DFT results

DFT (PBEsol) run on ordered Sn0.5Si0.5O2(010) (Cmmm), film 12.9 angstroms in thickness finished: electron affinity χ = 5.77 eV
r2SCAN meta-GGA run on Mn2CoNiP2(010) (P2_1/m), film 6.8 angstroms in thickness finished: D(E) averaged from about 0.2 eV below to about 0.2 eV above EF = 0.480 states/eV per atom, degree of spin polarisation around EF = 24.90 %, largest on-site spin moment = 3.481 Bohr magnetons
DFT (PBEsol) run on InScO3(100) (C2/m), film 17.2 angstroms in thickness finished: VBM depth below vacuum = 6.20 eV
DFT (PBE) run on indium monobismuthide (P4/nmm) finished: D(E) averaged from about 0.2 eV below to about 0.2 eV above EF = 0.292 states/eV per atom, average vF = 6.467 10⁵ m/s
DFT (PBE) run on Na3Ag2F5(010) (Immm), film 4.9 angstroms in thickness finished: mean nearest-neighbour distance = 2.379 Å, geometric slab thickness excluding atomic radii = 2.704 Å, shortest interatomic distance d_min = 2.339 Å
DFT (PBEsol) run on disodium acetylide (I4_1/acd) finished: volume = 17.6 Å³ per atom [measured: volume 18.12 Å³/atom (diffraction)]
DFT (PBE) run on c-boron nitride, Si on the N site (Si_N), substituted fraction x = 1/27 (remark: doubtful: the moment doesn't fit the electron count, so bands are partly filled on this k-mesh) finished: net spin magnetization integrated over the cell = 0.778 Bohr magnetons, largest on-site spin moment = 0.237 Bohr magnetons
DFT (PBE) run on HfTa2NbC4 (I4/mmm), neutral antisite Nb on the Ta sublattice (Nb_Ta), supercell of 32 atoms finished: D(E) averaged from about 0.4 eV below to about 0.4 eV above EF = 0.286 states/eV per atom
optB86b-vdW run on NbWC2(110) (P4/mmm), film 6.6 angstroms in thickness finished: D(E) averaged from about 0.2 eV below to about 0.2 eV above EF = 0.582 states/eV per atom
HSE06 hybrid DFT run on lanthanum lutetium oxide(11-20) (P3m1), film 7.5 angstroms in thickness finished: computed band-gap energy = 3.92 eV [measured: bulk LaLuO3 (perovskite, Pnma): optical gap 5.6 eV]
DFT (PBE) run on ordered Ge0.5Si0.5O2(100) (Pmn2_1), film 4.2 angstroms in thickness (remark: doubtful: it includes the strain energy of another functional's geometry) finished: E_surf = 2.03 J/m²
HSE06@PBE run on wurtzite tin monocarbide finished: computed smallest direct gap = 1.739 eV
revPBE run on SiGe (Pmma), (100) surface, 4.0 Å film, hydrogen-capped finished: electron affinity χ = 2.80 eV
DFT (PBE) run on orthorhombic nickel monogermanide(100) (Pnma), film 5.4 angstroms in thickness finished: vacuum work function = 4.45 eV
DFT (PBEsol) run on GeSi3 (P3m1), Ga substituting for Si (site 9 of 9), 11.1% Ga finished: length of lattice vector a = 3.864 Å, unit-cell parameter c = 19.52 Å
DFT (PBEsol) run on TiSi (Cmmm), (010) surface, 4.1 Å film finished: D(E) averaged from about 0.2 eV below to about 0.2 eV above EF = 0.549 states/eV per atom